copper was studied in PBEsol, where its C$_{44}$ equals 92.08 GPa, its Poisson's ratio ν$_H$ in the Hill approximation equals 0.341, its longitudinal wave speed c$_L$ in a polycrystal equals 5.120 km s⁻¹, its v$_t$ (polycrystal) equals 2.514 km s⁻¹ and its θ$_D$^el equals 374.1 K. In the lab, it shows a C44 of 75 GPa (cubic, single crystal, 298 K), a Poisson's ratio of 0.35 (fcc), a longitudinal speed of sound of 4620 m/s (mode not stated in source), a transverse speed of sound of 2.26 km/s (polycrystal, 293 K) and a Debye temperature of 315 K (fcc).

Within LDA, In$_2$PAs in I$\bar{4}$2d is found to have a C$_{44}$ of 41.15 GPa, a Poisson's ratio ν$_H$ in the Hill approximation of 0.298, a H$_V$ (empirical estimate) of 4.630 GPa, a longitudinal wave speed c$_L$ in a polycrystal of 4.455 km s⁻¹, a v$_t$ (polycrystal) of 2.391 km s⁻¹ and a θ$_D$^el of 268.4 K.

Within PET-OMAD-S (machine-learned potential), SnGaCaH in P3m1 is found to have a C$_{44}$ of 27.36 GPa, a Poisson's ratio ν$_H$ in the Hill approximation of 0.265, a longitudinal wave speed c$_L$ in a polycrystal of 4.019 km s⁻¹, a v$_t$ (polycrystal) of 2.274 km s⁻¹ and a θ$_D$^el of 279.9 K.

SnPdAuIn in P3m1 was studied in SevenNet-l3i5 (machine-learned potential), where its C$_{44}$ equals 21.14 GPa and its Poisson's ratio ν$_H$ in the Hill approximation equals 0.410.

gallium mononitride was studied in PBEsol, where its C$_{44}$ equals 91.65 GPa, its Poisson's ratio ν$_H$ in the Hill approximation equals 0.260, its longitudinal wave speed c$_L$ in a polycrystal equals 7.368 km s⁻¹, its v$_t$ (polycrystal) equals 4.199 km s⁻¹ and its θ$_D$^el equals 618.1 K. Experiment gives it a C44 of 105 GPa (wurtzite, single crystal, bulk), a Poisson's ratio of 0.183 (298 K), a longitudinal speed of sound of 8 km/s (wurtzite), a transverse speed of sound of 4.44 km/s (from the single-crystal elastic constants) and a Debye temperature of 600 K (298 K).

Al$_2$CuTi in P3m1 was studied in PET-MAD-S 1.6 (machine-learned potential), where its C$_{44}$ equals 46.49 GPa, its Poisson's ratio ν$_H$ in the Hill approximation equals 0.331, its longitudinal wave speed c$_L$ in a polycrystal equals 5.610 km s⁻¹, its v$_t$ (polycrystal) equals 2.820 km s⁻¹ and its θ$_D$^el equals 381.3 K.

NbRuSi in F-43m was studied in PBEsol, where its C$_{44}$ equals 66.81 GPa, its Drude plasma energy ħω_p averaged over directions equals 4.876 eV, its mean ρ$_0$ × λ over crystal directions equals 7.565 10⁻¹⁶ Ω m², its Poisson's ratio ν$_H$ in the Hill approximation equals 0.373, its longitudinal wave speed c$_L$ in a polycrystal equals 6.077 km s⁻¹ and its v$_t$ (polycrystal) equals 2.735 km s⁻¹.

α-elemental tantalum was studied in PBEsol, where its C$_{44}$ equals 79.43 GPa, its Poisson's ratio ν$_H$ in the Hill approximation equals 0.347, its longitudinal wave speed c$_L$ in a polycrystal equals 4.238 km s⁻¹, its v$_t$ (polycrystal) equals 2.050 km s⁻¹ and its θ$_D$^el equals 263.3 K. In experiments on Ta (Im-3m), the C44 is 82.5 GPa (single crystal, 293 K, adiabatic), the Poisson's ratio is 0.35 (bcc, soft annealed), the longitudinal speed of sound is 4.16 km/s (polycrystal), the transverse speed of sound is 2.09 km/s (polycrystal) and the Debye temperature is 246 K.